At the DFT (PBEsol) level, tetragonal HfZrTiGeO8 (space group I-4) shows a lattice parameter a of 4.899 Å, a length of lattice vector c of 10.41 Å, a D_calc of 6.888 g cm⁻³ and an average nearest-neighbor distance of 1.868 Å. At the PBE+D3(BJ) level, TaAlF5 (space group Immm) (+4.5% biaxial strain in the (001) plane) shows a lattice parameter a of 3.543 Å, a lattice constant b of 7.464 Å, a length of lattice vector c of 7.755 Å, a D_calc of 4.906 g cm⁻³, an average nearest-neighbor distance of 1.850 Å and a d_min(Al–first shell) of 1.771 Å. At the DFT (PBE) level, monoclinic KAu3S2 (space group C2/m) ((001)-plane biaxial strain: -2.25%) shows a lattice parameter a of 18.84 Å, a lattice constant b of 4.352 Å, a length of lattice vector c of 8.865 Å, a D_calc of 7.050 g cm⁻³, an average nearest-neighbor distance of 2.480 Å and a d_min(K–first shell) of 3.245 Å. At the DFT (PBEsol) level, tetragonal Ba2ZrTe4 (space group I4/mmm) ((001)-plane biaxial strain: -1.6%) shows a lattice parameter a of 5.416 Å, a length of lattice vector c of 17.48 Å, a D_calc of 5.676 g cm⁻³, an average nearest-neighbor distance of 2.957 Å, a d_min(Zr–first shell) of 2.708 Å and a longest center-to-vertex distance in the Zr coordination polyhedron of 2.926 Å. According to r2SCAN meta-GGA, monoclinic TiCu3O4 (space group P2/m) has a lattice parameter a of 5.456 Å, a lattice constant b of 2.960 Å, a length of lattice vector c of 6.006 Å, a D_calc of 5.465 g cm⁻³, an average nearest-neighbor distance of 1.869 Å and a β angle of the conventional unit cell of 108.6 degrees. According to DFT (PBE), GaAlAsSb (space group P3m1) has a lattice parameter a of 4.227 Å, a length of lattice vector c of 20.74 Å, a D_calc of 4.554 g cm⁻³ and an average nearest-neighbor distance of 2.556 Å. According to DFT (PBE), rhombohedral VMoC2 (space group R-3m) (at a pressure of 9 GPa) has a lattice parameter a of 2.992 Å, a length of lattice vector c of 14.68 Å, a D_calc of 7.484 g cm⁻³, an average nearest-neighbor distance of 2.100 Å and an average V-site bond length (6 nearest neighbors) of 2.082 Å. In the lab, HfO2 (P21/c) shows a = 5.116, b = 5.172, c = 5.295 Å (on the paper's own axes). In the lab, unstrained HfO2 (monoclinic, baddeleyite type, P21/c) shows a density of 10.108 g/cm³ (298 K, X-ray density). According to DFT (PBE), monoclinic hafnium oxide (space group P21/c) ((100)-plane biaxial strain: -1.5%) has a lattice parameter a of 5.225 Å, a lattice constant b of 5.139 Å, a length of lattice vector c of 5.263 Å, a D_calc of 10.04 g cm⁻³, an average nearest-neighbor distance of 2.084 Å and a d_min(Hf–first shell) of 2.053 Å. At the PBE+D3(BJ) level, monoclinic Bi3SbSeTe5 (space group Pm) (-1.6% strain applied along the [100] axis) shows a lattice parameter a of 7.353 Å, a lattice constant b of 4.329 Å, a length of lattice vector c of 10.34 Å, a D_calc of 7.591 g cm⁻³, an average nearest-neighbor distance of 3.005 Å and a d_min(Te–first shell) of 2.978 Å. At the DFT (PBEsol) level, trigonal ordered Hg0.5Zn0.5O (space group P3m1) shows a lattice parameter a of 3.334 Å, a length of lattice vector c of 5.922 Å, a D_calc of 8.677 g cm⁻³ and an average nearest-neighbor distance of 2.012 Å. According to DFT (PBEsol), monoclinic Sn3S2Se (space group C2/m) (Immm ordering) has a lattice parameter a of 7.111 Å, a lattice constant b of 12.30 Å, a length of lattice vector c of 4.100 Å, a D_calc of 5.659 g cm⁻³ and an average nearest-neighbor distance of 2.871 Å. According to DFT (PBE), tetragonal FePtNi6 (space group P4/mmm) (+3% strain applied along the [110] axis) has a lattice parameter a of 3.664 Å, a length of lattice vector c of 7.041 Å, a D_calc of 10.60 g cm⁻³, an average nearest-neighbor distance of 2.504 Å, a d_min(Fe–first shell) of 2.487 Å and a longest center-to-vertex distance in the Fe coordination polyhedron of 2.628 Å. As measured, Sc2O3 (body-centred cubic, Ia-3) has a density of 3.864 g/cm³. According to DFT (PBE), Sc2O3 (space group R-3c) has a lattice parameter a of 5.372 Å, a length of lattice vector c of 14.36 Å, a D_calc of 3.830 g cm⁻³ and an average nearest-neighbor distance of 2.079 Å. At the r2SCAN meta-GGA level, rhombohedral Sn2Si2CGe3 (space group R3m) shows a lattice parameter a of 3.948 Å, a length of lattice vector c of 39.21 Å, a D_calc of 4.927 g cm⁻³, an average nearest-neighbor distance of 2.370 Å, a d_min(Sn–first shell) of 2.201 Å and a longest center-to-vertex distance in the Sn coordination polyhedron of 2.593 Å. According to DFT (PBEsol), MgZnGe2O6 (space group R3) (+2% biaxial strain in the (0001) plane) has a lattice parameter a of 5.069 Å, a length of lattice vector c of 13.65 Å, a D_calc of 5.426 g cm⁻³, an average nearest-neighbor distance of 1.924 Å, a d_min(Zn–first shell) of 2.006 Å and a longest center-to-vertex distance in the Zn coordination polyhedron of 2.006 Å. According to DFT (PBE), rhombohedral ordered ZnSe0.5Te0.5 (space group R3m) ((0001)-plane biaxial strain: -1%) has a lattice parameter a of 4.178 Å, a length of lattice vector c of 20.77 Å, a D_calc of 5.352 g cm⁻³, an average nearest-neighbor distance of 2.525 Å, a d_min(Te–first shell) of 2.613 Å and a longest center-to-vertex distance in the Te coordination polyhedron of 2.670 Å. In experiments on LaSb (Fm-3m), a = 6.49 Å (powder, X-ray diffraction). According to r2SCAN meta-GGA, rock-salt lanthanum antimonide (space group Fm-3m) has a lattice parameter a of 6.561 Å, a D_calc of 6.131 g cm⁻³, an average nearest-neighbor distance of 3.280 Å, a d_min(La–first shell) of 3.280 Å and a longest center-to-vertex distance in the La coordination polyhedron of 3.280 Å. According to DFT (PBEsol), hexagonal Co6ZrSiGe5 (space group P6mm) ((0001)-plane biaxial strain: -1.5%) has a lattice parameter a of 4.889 Å, a length of lattice vector c of 7.735 Å, a D_calc of 8.669 g cm⁻³, an average nearest-neighbor distance of 2.418 Å, a d_min(Ge–first shell) of 2.386 Å and a longest center-to-vertex distance in the Ge coordination polyhedron of 2.658 Å. According to PBE+U, rhombohedral Mg16GdAl12 (space group R3m) has a lattice parameter a of 15.08 Å and a length of lattice vector c of 8.967 Å. At the DFT (PBEsol) level, TaVS5 (space group P2/m) (at 2 GPa) shows a lattice parameter a of 4.565 Å, a lattice constant b of 4.042 Å, a length of lattice vector c of 14.66 Å, a D_calc of 4.819 g cm⁻³, an average nearest-neighbor distance of 2.283 Å and a d_min(V–first shell) of 2.184 Å. According to DFT (PBE), rhombohedral ordered Ge0.125Si0.875C (space group R3m) has a lattice parameter a of 3.115 Å, a length of lattice vector c of 61.14 Å, a D_calc of 3.542 g cm⁻³, an average nearest-neighbor distance of 1.900 Å, a d_min(Ge–first shell) of 1.935 Å and a longest center-to-vertex distance in the Ge coordination polyhedron of 2.003 Å. According to DFT (PBE), monoclinic Cd4HgZnSe6 (space group Cm) (at a pressure of 4 GPa) has a lattice parameter a of 18.50 Å, a lattice constant b of 4.221 Å, a length of lattice vector c of 8.471 Å, a D_calc of 6.137 g cm⁻³, an average nearest-neighbor distance of 2.558 Å and an average Se-site bond length (4 nearest neighbors) of 2.595 Å. According to r2SCAN meta-GGA, monoclinic Ag3In3SnSb (space group Pm) ((010)-plane biaxial strain: +1.2%) has a lattice parameter a of 5.734 Å, a lattice constant b of 4.458 Å, a length of lattice vector c of 7.529 Å, a D_calc of 7.839 g cm⁻³, an average nearest-neighbor distance of 2.840 Å and a d_min(Sb–first shell) of 2.850 Å. According to DFT (PBEsol), trigonal ordered Sn0.5Ge0.5 (space group P3m1) ((0001)-plane biaxial strain: -1.2%) has a lattice parameter a of 4.257 Å, a length of lattice vector c of 14.32 Å, a D_calc of 5.654 g cm⁻³, an average nearest-neighbor distance of 2.599 Å, a d_min(Sn–first shell) of 2.622 Å and a longest center-to-vertex distance in the Sn coordination polyhedron of 2.795 Å. At the r2SCAN meta-GGA level, rhombohedral VWCN (space group R3m) (+1% strain applied along the [0001] axis) shows a lattice parameter a of 3.021 Å, a length of lattice vector c of 14.97 Å, a D_calc of 10.98 g cm⁻³, an average nearest-neighbor distance of 2.065 Å, a d_min(W–first shell) of 2.146 Å and a longest center-to-vertex distance in the W coordination polyhedron of 2.169 Å. According to DFT (PBE), tetragonal La2PbGeO6 (space group I4/m) has a lattice parameter a of 5.926 Å, a length of lattice vector c of 8.336 Å, a D_calc of 7.416 g cm⁻³ and an average nearest-neighbor distance of 2.071 Å. According to DFT (PBE), orthorhombic Y6Co2In (space group Immm) has a lattice parameter a of 9.470 Å, a lattice constant b of 9.652 Å and a length of lattice vector c of 10.03 Å. According to DFT (PBE), orthorhombic Y2GaSn2As (space group Amm2) (-1.6% strain applied along the [100] axis) has a lattice parameter a of 6.069 Å, a lattice constant b of 4.433 Å, a length of lattice vector c of 10.72 Å, a D_calc of 6.448 g cm⁻³, an average nearest-neighbor distance of 2.968 Å and a d_min(Y–first shell) of 2.930 Å. When unstrained BN (hexagonal (h-BN), P63/mmc) is measured, a = 2.504, c = 6.66 Å. When unstrained BN (hexagonal, P63/mmc) is measured, the density is 2.27 g/cm³ (ceramic, sintered). At the rev-vdW-DF2 level, hexagonal boron nitride (+2% strain applied along the [11-20] axis) shows a lattice parameter a of 2.517 Å, a length of lattice vector c of 6.574 Å, a D_calc of 2.258 g cm⁻³, an average nearest-neighbor distance of 1.451 Å, a d_min(B–first shell) of 1.451 Å and a longest center-to-vertex distance in the B coordination polyhedron of 1.468 Å. At the DFT (PBEsol) level, NbWMo2 (space group Fm-3m) shows a lattice parameter a of 6.327 Å, a D_calc of 12.29 g cm⁻³ and an average nearest-neighbor distance of 2.740 Å. At the r2SCAN meta-GGA level, monoclinic Ti8CN3 (space group P2/m) (at a pressure of 3 GPa) shows a lattice parameter a of 4.943 Å, a lattice constant b of 3.042 Å, a length of lattice vector c of 9.859 Å, a D_calc of 4.895 g cm⁻³, an average nearest-neighbor distance of 2.068 Å and a d_min(Ti–first shell) of 2.064 Å. At the r²SCAN+D3(BJ) level, orthorhombic NbReS2Te2 (space group Pmn21) ((001)-plane biaxial strain: +2.4%) shows a lattice parameter a of 3.438 Å, a lattice constant b of 6.210 Å, a length of lattice vector c of 12.78 Å, a D_calc of 7.282 g cm⁻³, an average nearest-neighbor distance of 2.534 Å and a d_min(Nb–first shell) of 2.419 Å.